First-principles data

CaAl2C2 (calcium aluminum carbide) (space group P-3m1, #164), under 2 GPa
functional: r2SCAN
lattice parameter a: 3.445 angstrom
lattice constant c: 6.220 angstrom
density: 3.066 g/cm^3
mean nearest-neighbor separation: 2.172 angstrom
minimum distance from C to its nearest neighbors: 2.045 angstrom
longest C bond length in the first coordination shell: 2.150 angstrom

Pb4ZnS4Se (space group R3m)
functional: AM05
remark: doubtful: it includes the strain energy of another functional's geometry
enthalpy of formation: -0.36 eV atom⁻¹

intermetallic Ta3Nb4 (space group I4/mmm, #139), (001) biaxial strain, ε = -2.4%
functional: WC
average DOS within approximately ±0.2 eV of the Fermi level: 1.458 states/eV per atom
strain energy: 16.01 meV/atom
average in-plane normal stress (+ tensile, − compressive): -6.895 GPa

Ag2CuSiS4 (space group I-4, #82)
functional: r2SCAN+SOC
average DOS within approximately ±0.2 eV of the Fermi level: 0.781 states/eV per atom

Ge2SSe2Te (space group P3m1, #156)
functional: HSE12s
calculated electronic band gap: 0.00 eV

intermetallic HfNi4 (space group I4/m, #87)
functional: PBEsol
C33: 247.8 GPa
C44: 92.79 GPa
Poisson's ratio νH in the Hill approximation: 0.366
longitudinal acoustic velocity (polycrystalline average): 4.958 km s⁻¹
polycrystalline shear wave velocity: 2.277 km s⁻¹
ΘD (elastic): 332.2 K

CsVP2 (cesium vanadium phosphide) (space group Fd-3m, #227)
functional: PBEsol
B0: 48 GPa

MnZnTe2 (manganese zinc telluride) (space group P-4m2, #115)
functional: rVV10
enthalpy of formation: -0.19 eV atom⁻¹

ordered Sn0.5Si0.5S2 (space group I-4, #82)
functional: LDA
C13: 27.51 GPa
C33: 45.57 GPa
C44: 26.92 GPa
Poisson's ratio νH in the Hill approximation: 0.257
longitudinal acoustic velocity (polycrystalline average): 3.587 km s⁻¹
polycrystalline shear wave velocity: 2.050 km s⁻¹

SrCaNCl (space group P63mc)
functional: r2SCAN
frequency of the lowest Γ-point optical mode (negative values denote imaginary frequencies): 50.83 1/cm
mean high-frequency relative permittivity: 4.290
mean long-wavelength refractive index: 2.071
ne − no: -0.093

N (space group P63/mmc), at 0.5 GPa
functional: LAK
calculated electronic band gap: 7.38 eV
measured: N2 (Pa-3): optical gap = 8.5 eV (film, 6 K, VUV absorption)

Ga4BAs5 (space group R3m, #160)
functional: HSE06
calculated minimum direct energy gap: 0.629 eV